Simulation summary

ruthenium(VIII) oxide (RuO₄) (C2/c)
functional: r²SCAN
volume per atom: 15.6 Å³/atom

(AsH₃)(H₂S)₇(As₄S₄)₄ (P1)
functional: r2SCAN+rVV10
volume per atom: 20.9 Å³/atom

Zr₅Zn₄ (Im3̄m)
functional: r²SCAN
volume per atom: 19.0 Å³/atom

HfAg (Cmcm)
functional: r²SCAN
volume per atom: 19.6 Å³/atom

Ti₁₀C₉N (P4/m)
functional: r²SCAN
volume per atom: 10.1 Å³/atom

rutile chromium dioxide
functional: PBEsol
volume per atom: 9.3 Å³/atom
measured: volume = 9.50 Å³/atom (diffraction)

RaBe2As2 (I4/mmm)
functional: r²SCAN
volume per atom: 20.7 Å³/atom

Hf₅Rh₂B₁₂ (R3̄m)
functional: r²SCAN
volume per atom: 10.0 Å³/atom

BeScAlO₄ (Pnma)
functional: PBEsol
volume per atom: 9.4 Å³/atom

LuZrSn (P4/nmm)
functional: r²SCAN
volume per atom: 25.2 Å³/atom

NaPtAsS₂ (Pca2₁)
functional: rev-vdW-DF2
volume per atom: 20.7 Å³/atom

copper niobate (CuNb₂O₆) (I222)
functional: r2SCAN+U
volume per atom: 11.9 Å³/atom
measured: CuNb2O6 (Pbcn): volume = 11.26 Å³/atom (diffraction)